When Ru₃Ti (space group Pm-3m, cubic) is calculated with WC (remark: without LO-TO splitting), the highest-frequency Γ mode without LO–TO splitting is 243 1/cm. We ran r2SCAN meta-GGA on Zn₂Cd₄STe₅ (space group P3m1, trigonal) and found that its formation energy is -0.54 eV/atom. When NiMn (space group R-3m) is calculated with HSE06 hybrid DFT, the formation energy is 0.08 eV/atom. When NbRh (space group P4/mmm) (+1.2% shear strain between [100] and [001]) is calculated with r2SCAN meta-GGA (remark: without LO-TO splitting), the highest-frequency Γ mode without LO–TO splitting is 219 1/cm. When ZnAuTa₂ (space group Cmm2, orthorhombic) is calculated with rev-vdW-DF2, the theoretical band-gap energy is 0.00 eV. When AlZnHgSc (space group F-43m, cubic) is calculated with TM, the formation energy is -0.22 eV/atom. When chalcopyrite zinc tin nitride (ε = +2% along [001], all other strain components zero) is calculated with DFT (PBEsol), the theoretical band-gap energy is 0.00 eV. When AuTi₂Hf (space group P4/mmm, tetragonal) is calculated with HSE06 hybrid DFT, the bulk modulus K is 130 GPa. We ran r2SCAN+D3(BJ) on H₅NCl₂ (space group Imm2, orthorhombic) (remark: doubtful) and found that its hole eff. mass (directional harmonic avg.) is 1.726 m_e. We ran HSE06 hybrid DFT on CoRuTa (space group P6₃/mmc, hexagonal) (under 9 GPa) and found that its average volume per atom is 13.1 Å^3/atom. We ran HSE12 on GaPt₂Ca₂ (space group Immm, orthorhombic) and found that its average volume per atom is 21.3 Å^3/atom. We ran PET-OMat-S (machine-learned potential) on ZnPtBa (space group P6₃/mmc, hexagonal) (under uniaxial strain of -1% in the [11-20] direction) (remark: without LO-TO splitting) and found that its highest-frequency Γ mode without LO–TO splitting is 168 1/cm. When GaInAg₂Se₂Te₂ (space group C2, monoclinic) is calculated with HSE06 hybrid DFT, the theoretical direct gap Eg,dir is 1.138 eV. When AgCsPo (space group P4/nmm, tetragonal) (+3% biaxial strain parallel to (001)) is calculated with PET-MAD-S 1.6 (machine-learned potential), the average volume per atom is 39.2 Å^3/atom. When copper(I) oxide (space group Pn-3m, cubic) (under uniaxial strain of -3% in the [110] direction) is calculated with MS0, the average volume per atom is 12.9 Å^3/atom. In the lab, unstrained Cu2O (Pn-3m) shows a volume of 12.97 Å³/atom (diffraction). When Ti4LiAg (space group P4/mmm) is calculated with MACE-MPA-0 (machine-learned potential), the Voigt–Reuss–Hill shear modulus is 24.58 GPa, the Young's modulus E in the Hill approximation is 65.84 GPa, the second-order elastic constant C11 is 167.0 GPa, the second-order elastic constant C12 is 20.81 GPa, the second-order elastic constant C13 is 49.51 GPa and the second-order elastic constant C33 is 72.55 GPa. When SnKSb (space group R3m, rhombohedral) is calculated with PET-OMat-S+D3(BJ) (machine-learned potential) (remark: without LO-TO splitting), the highest-frequency Γ mode without LO–TO splitting is 168 1/cm. When Ru₂LaSi₂N (space group I4/mmm, tetragonal) (under uniaxial strain of +1.5% in the [110] direction) is calculated with r2SCAN meta-GGA, the density of states within about 0.2 eV of the Fermi energy is 0.217 states/eV per atom, the elastic strain energy is 1.974 meV per atom and the tension-positive uniaxial stress is 2.803 GPa. When ordered Sn₀.₁₂₅Ge₀.₈₇₅ (space group R3, rhombohedral) is calculated with r2SCAN+SOC, the density of states within about 0.2 eV of the Fermi energy is 0.196 states/eV per atom. When nitrogen (space group Immm, orthorhombic) (under 6 GPa) is calculated with PBE0, the theoretical band-gap energy is 8.96 eV. In the lab, N2 (Pa-3) shows an optical gap of 8.5 eV (film, 6 K, VUV absorption). When Zr2N2S (space group I4/mmm) is calculated with WC, the theoretical band-gap energy is 1.07 eV. Measurements on Zr2N2S (P63/mmc) find an optical gap of 2.9 eV (film, nanostructure, 99 nm, ellipsometry). We ran r2SCAN+rVV10 on cubic manganese hexafluorozirconate (space group Fm-3m, cubic) (-1% biaxial strain parallel to (001)) and found that its average volume per atom is 17.0 Å^3/atom. When Cd₄MgSeTe₄ (space group Imm2, orthorhombic) is calculated with DFT (PBEsol), the theoretical direct gap Eg,dir is 0.826 eV. We ran vdW-DF3-opt1 on AlSiO3 (space group P-31m) and found that its average volume per atom is 10.9 Å^3/atom.